Computed values

Lu7Pd2Te2 (Imm2, orthorhombic)
functional: DFT (PBE)
V/N: 25.8 Å3/atom
experiment: volume 25.34 Å³/atom (diffraction)

CsBaAsP6 (P1)
functional: r²SCAN+rVV10
net spin moment: 0.00 μ_B/atom